DFT results

[SevenNet-0 (machine-learned potential)] InAl3AsSb3 in R3m, no. 160: bulk modulus B = 48 GPa
[PBEsol] red zinc diphosphide, [001], [100] shear strain component = +1.5%: E(ε) − E(0) = 0.636 meV/atom, shearing stress = 0.704 GPa
[PBEsol] Ba2LuPO6 in Fm-3m, no. 225, ε_biax = +1.6% in the (001) plane, all other strains zero: softest optical mode frequency at q = 0 (negative if unstable) = 127.6 cm-1, mean clamped-ion dielectric constant = 4.537, polarization-averaged long-wavelength refractive index = 2.130, optical anisotropy Δn (ne − no) = -0.002
[PBEsol] Ti-Mn-Ga compound TiMnGa in I4mm, no. 107: ΔEf = -0.4 eV/atom
[HSE06+D3(BJ)] KSeS7 in Cm: calculated band-gap energy = 0.0 eV
[PBEsol+SOC] Mg-Ti-Au-Zn compound MgTiAuZn in F-43m, no. 216: softest optical mode frequency at q = 0 (negative if unstable) = 103.0 cm-1
[r2SCAN+D3(BJ)] Sn4Se3S3 in P2/m, no. 10: ΔEf = -0.5 eV/atom
[PBEsol] CuInSi2O6 in R32, no. 155: average DOS within approximately ±0.4 eV of the Fermi level = 0.568 states/eV per atom, Voigt–Reuss–Hill shear modulus = 96.16 GPa, VRH Young's modulus = 255.1 GPa, maximum phonon frequency at Γ (simulation cell) = 803.7 cm-1, νH = 0.326, polycrystalline P-wave velocity = 7.730 km s⁻¹
[HSE06] LiLaNI in R3m: calculated lowest direct bandgap = 3.161 eV, directionally averaged hole effective mass (harmonic mean) = 1.108 m_0
[LDA] RbNaPtH2 in R3m (remark: without LO-TO splitting): highest-frequency Γ mode without LO–TO splitting = 2095 cm-1
[SevenNet-l3i5 (machine-learned potential)] K2NaOI in P4/mmm: Voigt–Reuss–Hill shear modulus = 12.89 GPa, VRH Young's modulus = 30.57 GPa, C11 = 33.24 GPa, C12 = 4.31 GPa, C13 = 8.65 GPa, C33 = 37.22 GPa
[HSEsol] AlSb in P63/mmc, +2% biaxial strain in the (0001) plane: average volume per atom = 23 Å³ per atom; vs lab value: unstrained AlSb (F-43m): volume = 28.86 Å³/atom (diffraction)